According to OFR2, LaLuO3 in R-3 has an atomic volume of 15.2 Å3/atom.
At the DFT (r2SCAN) level, Ag3LaZn2 in P6_3/mmc, #194 shows an atomic volume of 20.3 Å3/atom.
At the DFT (r2SCAN) level, Ag2Au4Cd3 in C2/m, #12 shows an atomic volume of 18.7 Å3/atom.
Experimentally, CoTi2 (Fd-3m) has a volume of 12.70 Å³/atom (diffraction). According to DFT (r2SCAN), CoTi2 in I4/mmm, #139 has an atomic volume of 14.4 Å3/atom.
At the optB88-vdW level, TlNbOBr4 in C2 shows an atomic volume of 27.7 Å3/atom.
According to DFT (PBEsol), La3Cu2Sn2 in Immm has an atomic volume of 26.4 Å3/atom.
According to DFT (PBEsol), AgIrTi4 in P4/mmm, #123 has an atomic volume of 15.8 Å3/atom.
At the DFT (r2SCAN) level, GaPd2RhSc4 in R-3m, #166 shows an atomic volume of 17.8 Å3/atom.
When BNb (Cmcm) is measured, the volume is 11.39 Å³/atom (diffraction). At the DFT (PBEsol) level, CrB-type BNb in Cmcm, #63 shows an atomic volume of 11.2 Å3/atom.
According to DFT (r2SCAN), AlGa3SeTe5 in Cm, #8 has an atomic volume of 31.4 Å3/atom.
According to r2SCAN+rVV10, Ir3RuO8 in Immm has an atomic volume of 10.5 Å3/atom.
At the DFT (r2SCAN) level, Ag5SeTe2 in C2/c, #15 shows an atomic volume of 26.2 Å3/atom.
In experiments on AsLi3 (P63/mmc), the volume is 16.27 Å³/atom (diffraction). According to DFT (r2SCAN), AsLi3 in Immm, #71 has an atomic volume of 14.2 Å3/atom.
At the DFT (PBEsol) level, In3AlN2P2 in Cm (remark: doubtful: it relaxed to a cell whose proportions differ from the given one's by over 8%) shows an atomic volume of 18.5 Å3/atom.
According to PET-OMat-S (machine-learned potential), AgCuInMg in F-43m, #216 has an atomic volume of 17.7 Å3/atom.
According to DFT (r2SCAN), AlPdPt2 in P4/mmm, #123 has an atomic volume of 14.7 Å3/atom.